| compound | symmetry | method | atomic volume [Å3/atom] | observed |
|---|---|---|---|---|
| monoclinic Mg4Zr7N11 | C2/m, monoclinic | r2SCAN+rVV10 | 11.5 | - |
| AgScS2 | R-3m | r2SCAN | 19.4 | - |
| rhombohedral Ba3Sr2In2Se6 | R-3m, rhombohedral | HSEsol | 31.8 | - |
| cubic NbWTc2 | Fm-3m, cubic | r2SCAN | 15.5 | - |
| Ti5HgB8 | P-6m2 | r2SCAN | 10.0 | - |
| trigonal W2AsTe4 | P-3m1, trigonal | r2SCAN+rVV10 | 25.6 | - |
| cubic ScHf3C4 | Pm-3m, cubic | r2SCAN | 12.5 | - |
| cubic Cs2RbFeF6 | Fm-3m, cubic | r2SCAN+U | 19.6 | - |
| monoclinic NaCaTi2W2Co4GeAs5 | Pm, monoclinic | r2SCAN | 17.2 | - |
| trigonal K6LiCoTa4O12F6 | P-3m1, trigonal | r2SCAN+rVV10 | 12.5 | - |
| CaSn3S4 | R3 | r2SCANh | 25.6 | - |
| monoclinic Ag3B5O9 | C2, monoclinic | HSE06 | 11.3 | Ag3B5O9 (P212121): volume = 10.33 Å³/atom (293 K, diffraction) |
| Nb9Bi | P4/mmm | r2SCAN | 18.7 | - |
| rhombohedral GaAlSe3 | R3m, rhombohedral | r2SCAN+rVV10 | 22.8 | - |
| monoclinic CdBi4 | P2_1/c, monoclinic | r2SCAN+rVV10 | 35.3 | - |
| orthorhombic Tm2GaSi3 | Imm2, orthorhombic | r2SCAN | 18.8 | - |
| tetragonal ScZrSb2 | P4/mmm, tetragonal | r2SCAN+rVV10 | 24.8 | - |
| monoclinic Ag2NiMnO4 | P2/m, monoclinic | r2SCAN+U | 11.8 | - |
| orthorhombic Ge5Si | C222_1, orthorhombic | r2SCANh | 20.3 | - |
| orthorhombic B6As2P | Fddd, orthorhombic | r2SCAN+rVV10 | 12.3 | - |
| K3WN3 | Cmcm | r2SCAN | 19.9 | - |
| Cd2NiO4 | P4122 | r2SCAN+U | 12.0 | - |
| NaBaTiNbO6 | Cm | HSE06 | 12.6 | - |
| orthorhombic NaPtRhO4 | Pmmn, orthorhombic | r2SCAN | 12.9 | - |